DFT results

PBE+D3(BJ) run on Mo₃ReS₈ (P6̄m2), uniaxial [112̄0] strain of -1% finished: lattice constant c = 24.03 Å, density = 5.950 g/cm³, mean distance to the nearest neighbour = 2.395 Å, shortest distance from S to its first shell of neighbours = 2.393 Å, longest distance from S to its first shell of neighbours = 2.402 Å, mean transverse strain = 0.174 %
PBEsol run on TaNbC₂ (Cm) finished: energy of formation = -0.66 eV per atom
HSEsol run on rutile titanium dioxide (P4₂/mnm), -3% (001) biaxial strain finished: calculated band gap = 3.35 eV [expt.: unstrained TiO2 (rutile, P42/mnm): band gap 3.0 eV]
GW (G₀W₀@PBE) run on hexagonal diamond Si (P63/mmc), +1.2% uniaxial strain along [1-100] finished: calculated band gap = 0.83 eV [expt.: unstrained Si (4-layer polytype, P63/mmc): band gap 1.2 eV (optical transmission)]
PBE run on RuCoSi4 (P4/mmm) finished: density of states within about 0.2 eV of the Fermi level = 0.415 states/eV per atom
LDA run on GeSi₂C₃ (P3m1) (remark: doubtful: it includes the strain energy of another functional's geometry) finished: energy of formation = 0.49 eV per atom
PBE run on Nb₄AsP₃ (Cc), ordering with Cc symmetry, 50% of pairs unlike finished: energy of formation = -0.94 eV per atom
PBEsol run on WNiSi (Amm2) finished: volume = 12.2 Å³ per atom
PET-OMat-S (machine-learned potential) run on beta-quartz silica, +0.5% (0001) biaxial strain finished: volume = 14.1 Å³ per atom [expt.: unstrained SiO2 (P6222): volume 13.23 Å³/atom (diffraction)]
PET-OMAD-S (machine-learned potential) run on CsNaCl2 (R-3m) finished: volume = 30.3 Å³ per atom
LDA run on AuBiS₂ (P3m1), constrained to the AuBiSe₂ lattice finished: density of states within about 0.2 eV of the Fermi level = 0.242 states/eV per atom, mean Fermi velocity = 3.993 10⁵ m/s
PET-MAD-S 1.6 (machine-learned potential) run on Ti2NbCu3 (P3m1), at 15 GPa finished: volume = 13.2 Å³ per atom
PBE run on Ca₂Bi (I4/mmm) finished: volume = 33.6 Å³ per atom [expt.: volume 30.71 Å³/atom (diffraction)]
revPBE run on GaAlP₂ (P3m1) finished: static permittivity = 11.5
PBEsol run on TlInAs₂ (P4/mmm) finished: lattice constant a = 3.768 Å, lattice constant c = 6.767 Å, density = 8.107 g/cm³, mean distance to the nearest neighbour = 2.860 Å
HSE06 run on GeBi2Te4, sheet finished: calculated band gap = 0.74 eV
optB86b-vdW run on tungsten disulfide (WS₂) (P6₃/mmc), -1.2% (0001) biaxial strain (remark: without LO-TO splitting) finished: top optical phonon = 438 cm⁻¹ [expt.: unstrained WS2 (P63/mmc): highest zone-centre phonon 438.3 cm⁻¹ (powder, 300 K, infrared reflectance)]
GFN1-xTB (tight binding) run on Sn₂Si₃CGe₄ (R3m), -1.5% (0001) biaxial strain finished: volume = 21.5 Å³ per atom
SevenNet-l3i5 (machine-learned potential) run on AlBNP (P3m1) (remark: doubtful: it includes the strain energy of another functional's geometry) finished: energy of formation = -0.12 eV per atom
LAK run on Pb2MoO5 (C2/m), -2% uniaxial strain along [010] finished: mean electron mass = 1.00 electron masses
SevenNet-0 (machine-learned potential) run on Mg2Si (Fm-3m) finished: shear modulus (Hill average) = 21.72 GPa, Young's modulus (Hill average) = 57.46 GPa, elastic constant C11 = 80.30 GPa, elastic constant C12 = 40.73 GPa, elastic constant C44 = 23.12 GPa, Poisson's ratio (Hill average) = 0.322 [expt.: shear modulus 47.6 GPa (Voigt average from measured stiffnesses), Young's modulus 120 GPa (antifluorite), C11 121 GPa (single crystal, 298 K, adiabatic), C12 22 GPa, C44 46.4 GPa (sound velocities), Poisson's ratio 0.18]
MS2 run on Cd₂Mg₂S₃Se (Pmm2) finished: mean electron mass = 0.22 electron masses
HSE06 run on hafnium disulfide (HfS₂) (P3̄m1), constrained to the HfSe₂ lattice finished: calculated smallest direct gap = 2.851 eV
HSE06 run on Mg₄S₃Te (P3m1) finished: calculated band gap = 1.84 eV
PBEsol run on zincite (zinc oxide) finished: shear modulus (Hill average) = 40.81 GPa, Young's modulus (Hill average) = 112.0 GPa, elastic constant C11 = 204.3 GPa, elastic constant C12 = 124.1 GPa, elastic constant C13 = 109.2 GPa [expt.: shear modulus 44.2 GPa (zincite, polycrystal, 298 K, 99% dense, ultrasonic interferometry), Young's modulus 127 GPa, C11 210 GPa (single crystal), C12 121.1 GPa (single crystal, 300 K), C13 105.1 GPa (single crystal, 300 K)]
PBEsol run on K2PbClF6 (Fm-3m) finished: density of states within about 0.2 eV of the Fermi level = 0.804 states/eV per atom
rev-vdW-DF2 run on W2SSe3 (P3m1), -2.4% biaxial strain in the (0001) plane finished: lattice constant a = 3.190 Å, lattice constant c = 13.06 Å, density = 9.188 g/cm³, mean distance to the nearest neighbour = 2.490 Å, shortest distance from W to its first shell of neighbours = 2.413 Å, longest distance from W to its first shell of neighbours = 2.534 Å
GLLB-SC run on GeSi3O8 (C2), -0.5% uniaxial strain along [010] finished: calculated smallest direct gap = 8.301 eV
PBE run on NbMoAl4 (F222), at 5 GPa finished: volume = 15.6 Å³ per atom
PBE run on MgPbO₃ (R3c) (remark: doubtful: it includes the strain energy of another functional's geometry) finished: energy of formation = -1.56 eV per atom
PBEsol run on löllingite (iron diarsenide) finished: density = 7.700 g/cm³, mean distance to the nearest neighbour = 2.332 Å, lattice constant a = 5.259 Å, lattice constant b = 5.923 Å, lattice constant c = 2.848 Å, mean distance from the As site to its 3 nearest neighbours = 2.350 Å [expt.: density 7.4 g/cm³ (loellingite), a = 5.301, b = 5.986, c = 2.882 Å (powder, on the paper's own axes)]
rev-vdW-DF2 run on MoReSn₂S₈ (P3m1), uniaxial [112̄0] strain of -2.4% finished: density of states within about 0.4 eV of the Fermi level = 0.244 states/eV per atom